monoclinic GaAl2P3 (Cc, #9), +2% [100] uniaxial strain by r2SCAN -> computed smallest direct gap 2.296 eV
monoclinic Ca3V2O8 (C2/m, #12), uniaxial [010] strain of -2.25%, laterally clamped by evGW@r²SCAN -> computed smallest direct gap 7.209 eV [expt.: unstrained Ca3V2O8 (R3c): optical gap 3.55 eV (powder, UV-vis diffuse reflectance onset)]
C24H15NF6O8S8 (P-1) by HSE06+D3(BJ) -> computed smallest direct gap 0.787 eV
monoclinic Nb12WO33, (100)-plane biaxial strain: -1% by RS-DDH -> computed smallest direct gap 3.942 eV
rhombohedral NaLuSe2 (R-3m, #166) by r2SCAN -> computed smallest direct gap 3.394 eV
orthorhombic CuInTe2 (Pmn2_1, #31), (001)-plane biaxial strain: +1.5% by HISS -> computed smallest direct gap 0.766 eV, total energy per atom referenced to zero strain 2.416 meV/atom, average in-plane stress (σxx + σyy)/2 (tensile > 0) 0.853 GPa [expt.: unstrained CuInTe2 (I-42d): band gap 0.95 eV]
orthorhombic Rb2AgAuCl5F (Fmm2, #42), fixed Cs2AgAuCl5F cell by HSE06 -> computed smallest direct gap 2.101 eV
orthorhombic Sn2Ge3Te5 (Immm, #71) by PBEsol (remark: doubtful: the gap is so narrow that the bands may be crossed or inverted) -> computed smallest direct gap 0.078 eV
monoclinic Sr2HfPtO6 (C2/m, #12), external pressure of 5 GPa by LDA -> computed smallest direct gap 1.815 eV
Pb3S4 (Pbam) by B3PW91 -> computed smallest direct gap 0.882 eV, 50th-percentile optical transition energy 4.620 eV
monoclinic C2As2F12N2Te4 (P2_1/c, #14), external pressure of 3 GPa by rVV10 -> computed smallest direct gap 1.233 eV
Ga4Al3P2As5 (Imm2), at 2 GPa by OFR2 -> computed smallest direct gap 1.462 eV